First-principles data

Ag2 Pd1 Sc3 (space group #123); LDA; electronic density of states near the Fermi level (within about 0.2 eV) 0.863 states/eV per atom
Heusler TaCo₂Al, (001)-plane biaxial strain: -0.75%; HSE; electronic density of states near the Fermi level (within about 0.2 eV) 0.145 states/eV per atom; electron spin polarization in an energy window around EF 91.48 %; largest local spin magnetic moment μ_spin 1.365 μ_B; elastic strain energy 1.665 meV atom⁻¹; direction-averaged in-plane stress σip (positive for tension) -2.688 GPa [measured: unstrained TaCo2Al (Fm-3m): ordered moment = 0.75 μB (for Co)]
S (space group #136); r2SCAN+D3(BJ); electronic density of states near the Fermi level (within about 0.2 eV) 0.510 states/eV per atom; avg. Fermi velocity vF 5.450 10⁵ m/s
Cu1 O4 Sr2 (space group #139), at a pressure of 8 GPa; r2SCAN+D3(BJ); electronic density of states near the Fermi level (within about 0.2 eV) 0.208 states/eV per atom